Lattice constant a: calculated and measured

Sr3Au2 (R-3). Calculations give 9.661 Å with DFT-r2SCAN and 9.721 Å with DFT-PBE. In the lab it is 9.604 Å (diffraction).

AgHg3SbO6 (R-3c). Calculations give 9.656 Å with DFT-r2SCAN. In the lab it is 9.627 Å (293 K, diffraction).

Ag3O (P-31m). Calculations give 5.323 Å with DFT-r2SCAN. Measurements give 5.32 Å and 5.318 Å (diffraction).

CaRh2Si2 (I4/mmm). Calculations give 4.073 Å with DFT-r2SCAN and 4.052 Å with DFT-PBEsol. In the lab it is 4.07 Å (powder X-ray diffraction) and 4.069 Å (293 K, powder XRD).

PuH3 (P63/mmc). Calculations give 3.674 Å with DFT-PBEsol. Measurements give 3.78 Å (PuH3 type, hexagonal).

chalcopyrite CuAlTe2. Calculations give 6.071 Å with PBE0, 6.071 Å with DFT-HSE06, 5.936 Å with DFT (LDA), 6.001 Å with DFT-PBEsol and 6.096 Å with DFT-PBE. In the lab it is 5.976 Å (chalcopyrite, 298 K), 5.964 Å (chalcopyrite), 5.967 Å (chalcopyrite) and 5.93 Å.

CaC6 (R-3m). Calculations give 4.329 Å with DFT-r2SCAN. Experiment gives 4.333 Å (rhombohedral stage-1 graphite intercalation compound, hexagonal setting, quoted from earlier structure work) and 4.33 Å (powder X-ray diffraction).

Co2LiGe (Fm-3m). Calculations give 5.54 Å with DFT-r2SCAN and 5.527 Å with DFT-PBEsol. In the lab it is 5.673 Å (diffraction).

Eu3Cu2Zn2P4 (P-3m1). Calculations give 4 Å with DFT-PBEsol. In the lab it is 4.15 Å (diffraction).

defect chalcopyrite Hg2SnSe4 (I-4). Calculations give 5.929 Å with DFT-PBE. Experiment gives 5.779 Å (thiogallate (defect chalcopyrite)), 5.78 Å (thiogallate (defect chalcopyrite)) and 5.777 Å (thiogallate (defect chalcopyrite)).

Co21B6Sb2 (Fm-3m). Calculations give 10.54 Å with DFT-PBE. Experiment gives 10.595 Å (Cr23C6 type (tau)) and 10.594 Å (Cr23C6 type (tau)).

K6MnSe4 (P63mc). Calculations give 10.14 Å with DFT-PBEsol. Experiment gives 10.263 Å (diffraction).